{"formula": "B₂Al₅P₇", "sg": "R3m, no. 160", "case": "at 8 GPa", "xc": "HSE06", "computed direct band gap [eV]": 2.249}
{"formula": "UBi₂O₆", "sg": "P-3m1, no. 164", "xc": "HSE06", "computed direct band gap [eV]": 3.146, "hole effective mass (harmonic mean over directions) [mₑ]": 1.335}
{"formula": "MgZnPbTiO₆", "sg": "R3, no. 146", "case": "on the lattice of MgZnPbMnO6", "xc": "HSE06", "computed direct band gap [eV]": 3.594}
{"formula": "HfS₂", "sg": "P6₃/mmc, no. 194", "xc": "HSE06+D3(BJ)", "computed direct band gap [eV]": 1.789}
{"formula": "Cs₂AgCuBr₆", "sg": "I4/mmm, no. 139", "case": "+3% biaxial strain in the (001) plane, other dimensions held", "xc": "HSE06", "remark": "doubtful", "computed direct band gap [eV]": 0.643}
{"formula": "Na₂InScSe₄", "sg": "I-4, no. 82", "case": "on the lattice of Na2InGaSe4", "xc": "OFR2", "computed direct band gap [eV]": 2.676}
{"formula": "SiN₂", "sg": "Pa-3, no. 205", "case": "-2.4% uniaxial strain along [001]", "xc": "LDA", "computed direct band gap [eV]": 5.654}
{"formula": "BaAl₂HfO₆", "sg": "P4/mmm, no. 123", "xc": "HSE06@PBE", "computed direct band gap [eV]": 4.367}
{"formula": "ScGe₃O₆H₃", "sg": "R3m, no. 160", "xc": "HSEsol", "computed direct band gap [eV]": 3.290}
{"formula": "W₃MoO₁₂", "sg": "I4mm, no. 107", "case": "at 12 GPa", "xc": "HSE06", "computed direct band gap [eV]": 1.541}
{"formula": "Mg₂MnN₃", "sg": "P-1, no. 2", "xc": "HSE06", "computed direct band gap [eV]": 2.088, "largest atomic spin magnetic moment [μB]": 1.709}
{"formula": "Pb₂Cd₂SSe₃", "sg": "R3m, no. 160", "xc": "HSE06", "computed direct band gap [eV]": 1.832}
{"formula": "Cs3KF4", "sg": "R3m", "xc": "HSE06", "computed direct band gap [eV]": 6.964, "hole effective mass (harmonic mean over directions) [mₑ]": 1.854}
{"formula": "Cu₂HgZrS₂Te₂", "sg": "C2, no. 5", "case": "-2.25% uniaxial strain along [001], other dimensions held", "xc": "HSE06", "computed direct band gap [eV]": 1.167, "strain energy [meV per atom]": 3.039, "stress along the uniaxial loading direction (positive for tension) [GPa]": -1.542}
{"formula": "C₂F₃N", "sg": "Cmc2₁, no. 36", "case": "at 3 GPa", "xc": "r2SCAN+D3(BJ)", "computed direct band gap [eV]": 7.437}
{"formula": "GeHfO₃", "sg": "Pm-3m, no. 221", "xc": "HSE06", "computed direct band gap [eV]": 2.902}
{"formula": "SrPbO₂", "sg": "P-3m1, no. 164", "xc": "HSE06", "computed direct band gap [eV]": 1.618}
{"formula": "SrHOF", "sg": "P6₃mc, no. 186", "case": "+3% shear strain between [1-100] and [11-20]", "xc": "r2SCAN", "computed direct band gap [eV]": 5.435}
{"formula": "K2Sb2SSe3", "sg": "P1", "case": "at 8 GPa", "xc": "TASK", "computed direct band gap [eV]": 1.348}
{"formula": "Ca₂LaYCu₂Se₆", "sg": "Pm, no. 6", "xc": "HSE06", "computed direct band gap [eV]": 1.434}
{"formula": "SrNb₂O₆", "sg": "Pbcn, no. 60", "xc": "HSE06", "computed direct band gap [eV]": 5.354, "experiment": "SrNb2O6 (P21/c): band gap 4.18 eV (powder, UV-vis diffuse reflectance absorption edge)"}
{"formula": "C₂P₂O₆S₂", "sg": "C2/c, no. 15", "case": "at 6 GPa", "xc": "HISS+SOC", "computed direct band gap [eV]": 3.206, "hole effective mass (harmonic mean over directions) [mₑ]": 1.007}
{"formula": "La₃TaS₇", "sg": "Cmcm, no. 63", "case": "+2% biaxial strain in the (001) plane", "xc": "r2SCAN", "computed direct band gap [eV]": 1.496}
{"formula": "C₇Cl₉N", "sg": "Fdd2, no. 43", "xc": "M11", "computed direct band gap [eV]": 9.333}